Calculated properties

Calculations on V<sub>7</sub>Sr<sub>16</sub>SiO<sub>32</sub> [No. 2] with r2SCAN+U yield a cell volume per atom of 13.1 Å^3/atom.

Calculations on zirconium silicide (Zr<sub>5</sub>Si<sub>4</sub>) [No. 62] with DFT (r2SCAN) yield a formation energy from the elements of -0.94 eV per atom. In experiments on Zr5Si4 (P41212), the formation enthalpy is -195.3 kcal/mol (298 K).

Calculations on Mn<sub>2</sub>Sb<sub>3</sub>O<sub>6</sub>Br [No. 13] with r2SCAN+U+rVV10 yield a formation energy from the elements of -1.62 eV per atom.

Calculations on the rock-salt LaSe(100) surface [No. 225] with DFT (r2SCAN) yield an electron work function of 2.36 eV.

With DFT (r2SCAN), we obtain for copper palladium sulfide (CuPdS<sub>2</sub>) [No. 12] a formation energy from the elements of -0.25 eV per atom.

Calculations on vanadium nickel germanide (VNi<sub>15</sub>Ge<sub>4</sub>) [No. 123] with DFT (r2SCAN) yield an incompressibility of 219 GPa.

Calculations on the (001) surface of TlCdCl3 [Pnma] with r2SCAN+rVV10 yield an ionization potential (IP) of 6.63 eV.

With DFT (r2SCAN), we obtain for ordered Cs<sub>0.5</sub>Li<sub>0.5</sub>Cl [No. 129] a magnetic moment per atom of 0.00 μB per atom.

Calculations on Ti<sub>2</sub>NbBi intermetallic [No. 123] with DFT (r2SCAN) yield an incompressibility of 126 GPa.

Calculations on the (100) surface of Ba4As3 [I-43d] with DFT (r2SCAN) yield an electron work function of 2.25 eV.

Calculations on a neutral Ge vacancy (V<sub>Ge</sub>) in Sc<sub>2</sub>GeTe<sub>4</sub> [No. 12] (Ge-rich) with r2SCAN+rVV10 yield a formation enthalpy of 0.49 eV.

With r2SCAN+rVV10, we obtain for HgSnBi<sub>2</sub> intermetallic [No. 59] a Wulff shape elongation of 1.07, a flatness of the Wulff polyhedron of 1.07, a percentage area of the main crystallographic form in the equilibrium habit of 17 %, a ⟨γ⟩_Wulff of 0.497 J m⁻², a formation energy E<sub>f</sub> of 5 nm NPs of 0.207 eV per atom and a Wulff shape sphericity Ψ of 0.96.

Calculations on C40 TaSi<sub>2</sub> with RPBE yield an energy of oxygen adsorption with the revised Perdew–Burke–Ernzerhof (RPBE) functional of -1.63 eV, a DFT-RPBE CO adsorption energy of -1.46 eV and an E<sub>ads</sub>(O) − E<sub>ads</sub>(CO) (RPBE) of -0.17 eV.

Calculations on La2C2S [C2/c] with DFT (r2SCAN) yield a cell volume per atom of 20.8 Å^3/atom.

Calculations on L21 AlHfPd<sub>2</sub> with DFT (r2SCAN) yield an incompressibility of 169 GPa.

Calculations on barium beryllium phosphide (Ba<sub>2</sub>Be<sub>2</sub>P<sub>3</sub>) [No. 12] with r2SCAN+rVV10 yield a formation energy from the elements of -0.89 eV per atom.

Calculations on ordered Ba<sub>0.8</sub>Sr<sub>0.2</sub>O [No. 87] with DFT (r2SCAN) yield a formation energy from the elements of -2.79 eV per atom.

With DFT (r2SCAN), we obtain for tungsten molybdenum nickel boride (WMo<sub>2</sub>NiB<sub>3</sub>) [No. 63] a formation energy from the elements of -0.50 eV per atom.

Calculations on the (10-10) surface of NiCu2 [P-3m1] (no spin) with DFT (PBEsol) yield a surface formation energy of 2.19 J m⁻².

With DFT (r2SCAN), we obtain for lanthanum bismuth telluride (La<sub>4</sub>Bi<sub>2</sub>Te) [No. 139] a cell volume per atom of 35.2 Å^3/atom.

With r2SCAN+rVV10, we obtain for CuGe<sub>3</sub>S<sub>8</sub>F<sub>48</sub> [No. 12] (remark: the magnetic order is undecided) a magnetic moment per atom of 0.02 μB per atom.

With r2SCAN, against HSE06's band edges, we obtain for a substitutional Zn impurity at the Ga site (Zn<sub>Ga</sub>) in Ga<sub>7</sub>BN<sub>8</sub> [No. 8] a donor energy level below the bottom of the conduction band of 2.69 eV, a depth ΔE of the deepest defect level from the closer of E<sub>c</sub> and E<sub>v</sub> of 0.71 eV and a dopant acceptor level above the VBM of 0.71 eV.

Calculations on USn3 [Pm-3m] with DFT (r2SCAN) yield a cell volume per atom of 25.5 Å^3/atom. Experimentally, it has a volume of 24.38 Å³/atom (diffraction).

Calculations on cubic Laves phase Cr<sub>2</sub>Hf with DFT (r2SCAN) yield a formation energy from the elements of 0.09 eV per atom.

Calculations on Ca<sub>3</sub>IrC<sub>3</sub>N<sub>3</sub> [No. 176] with DFT (r2SCAN) yield a cell volume per atom of 16.1 Å^3/atom.

Calculations on actinium iron nitride (AcFeN<sub>2</sub>) [No. 129] with mBJ yield a computed minimum direct gap minus fundamental gap with the modified Becke–Johnson potential of 0.00 eV.

Calculations on layered NbLiO<sub>2</sub> with DFT (r2SCAN) yield an ε<sub>static</sub> (polaron model input) of 14.8 and an average energy of the polar LO modes of 64 meV.

Calculations on SrPd<sub>2</sub>In intermetallic [No. 62] with r2SCAN+rVV10 yield a shear modulus G of 20 GPa and an elastic modulus (E) of 54 GPa.

Calculations on rutile SnO<sub>2</sub> [No. 136] (gap: G0W0, wavelength: 589, thickness: 500) with G0W0 from r2SCAN yield a computed G0W0 band gap used for the scissor correction of the spectrum of 3.31 eV. When it is measured, the band gap is 3.6 eV (n-type).

With DFT-LDA, we obtain for the (10-11) facet of scandium magnesium nitride (Sc<sub>2</sub>MgN) [No. 194] a surface formation energy of 1.39 J m⁻².

With r2SCAN+rVV10, we obtain for Tb<sub>3</sub>P<sub>2</sub>S [No. 71] a cell volume per atom of 22.3 Å^3/atom.

With r2SCAN+rVV10, against HSE06's band edges, we obtain for the H interstitial (H<sub>i</sub>) in PtSiSb [No. 61] a ΔE<sub>form</sub>(H_i, q = +1) at the VBM of 1.46 eV.